First-principles data

With r²SCAN, we obtain for tetragonal Sc6MgIn (space group P4/mmm) a ρλ figure of merit along the worst transport axis of 29.1 ×10⁻¹⁶ Ω m² and a transport spin polarization of 10 %.
With r2SCAN+rVV10, we obtain for monoclinic Fr2CeAg2Te4 (space group C2/m) a ⟨V_Bader⟩(Fr) of 43.3 Å³, a ⟨V_Bader⟩(Ag) of 22.6 Å³, a ⟨V_Bader⟩(Ce) of 21.3 Å³ and a ⟨V_Bader⟩(Te) of 43.0 Å³.
Calculations on monoclinic SrTi3(BO3)4 (space group C2) with r2SCAN+U yield a single-crystal elastic constant C11 of 206 GPa, a single-crystal elastic constant C12 of 167 GPa, a single-crystal elastic constant C13 of 118 GPa, a single-crystal elastic constant C22 of 319 GPa, a single-crystal elastic constant C23 of 91.3 GPa and a single-crystal elastic constant C33 of 252 GPa.
Calculations on tetragonal La2Pt3CuP4 (space group P-4m2) with r²SCAN yield a real dielectric function ε_1(633 nm) of 4.6 and an imaginary part of the dielectric function at 633 nm of 12.
Calculations on monoclinic FePd2Pt8 (space group C2/m) with r²SCAN yield an enthalpy of formation of -0.1 eV per atom.
Calculations on Ni2IrPt (space group P4/mmm) with r²SCAN yield a hyperbolic bandwidth of 0.00 eV and an interband ε_2 averaged over 800–2500 nm of 110.
Calculations on tetragonal CoRu2Ga3 (space group P4/mmm) with r²SCAN yield a ratio of absorption cross-section to particle volume for a small sphere suspended in water at wavelengths of 400 to 700 nm of 18 μm²/μm³ and a ratio of absorption cross-section to particle volume for a small sphere suspended in water at wavelengths of 700 to 1350 nm of 8.1 μm²/μm³.
With r²SCAN, we obtain for tetragonal ordered Zr0.5Ti0.5Cu (space group P4/mmm) a ⟨V_Bader⟩(Zr) of 16.1 Å³, a ⟨V_Bader⟩(Ti) of 10.9 Å³ and a ⟨V_Bader⟩(Cu) of 18.1 Å³.
With r²SCAN, we obtain for rhombohedral Hf2BiAs (space group R3m) an interband contribution to ε_2 at 3 eV of 15 and an interband contribution to ε_2 at 5 eV of 11.
Calculations on B2 NiGa (space group Pm-3m) with r²SCAN yield a mean atomic volume of 12 Å³/atom. When it is measured, the volume is 12.02 Å³/atom (diffraction).
With r²SCAN, we obtain for Hf2Fe9Al8 (space group R-3m) a ⟨V_Bader⟩(Hf) of 15.0 Å³, a ⟨V_Bader⟩(Fe) of 17.5 Å³ and a ⟨V_Bader⟩(Al) of 9.6 Å³.
Calculations on tetragonal Sc5IrCu4 (space group P4/mmm) with r²SCAN yield a ρλ figure of merit along the worst transport axis of 14.4 ×10⁻¹⁶ Ω m².
Calculations on trigonal IrPd7Pt4 (space group P-3m1) with r²SCAN yield a ρλ figure of merit along the worst transport axis of 11.6 ×10⁻¹⁶ Ω m² and a transport spin polarization of -4 %.
With r²SCAN, we obtain for tetragonal Rh4PtZn2Ga (space group P4/mmm) an interband contribution to ε_2 at 0.5 eV of 62, an interband contribution to ε_2 at 0.75 eV of 45, an interband contribution to ε_2 at 1 eV of 49, an interband contribution to ε_2 at 1.25 eV of 38, an interband contribution to ε_2 at 1.5 eV of 34 and an interband contribution to ε_2 at 2 eV of 26.
Calculations on orthorhombic Ba2Ag5Sn3 (space group Ibam) with r²SCAN yield a distance between the nearest silver and tin atoms of 2.76 Å and a distance between the nearest barium and silver atoms of 3.49 Å.
With HSE, we obtain for SrCaZnAs2 (space group Cmc21) a computed minimum direct energy gap of 1.46 eV and a computed E_g^SOC of 1.23 eV.